## ordered Ga0.5Al0.5BN2 (Cm), -3% biaxial strain in the (100) plane
PBEsol results
calculated band gap: 3.80 eV

## 4H-ZnS (P63mc), -2.25% biaxial strain in the (0001) plane
PBE+D3(BJ) results
atomic volume: 19.2 Å³ per atom
experiment: unstrained ZnS (4-layer polytype, P63mc): volume 19.81 Å³/atom (diffraction)

## manganese(II,III) oxide (Fdd2)
PET-OMat-S (machine-learned potential) results
remark: doubtful
atomic volume: 12.0 Å³ per atom
experiment: Mn3O4 (I41/amd): volume 11.25 Å³/atom (295 K, diffraction)

## Mg5Pb (R32)
WC results
calculated band gap: 0.00 eV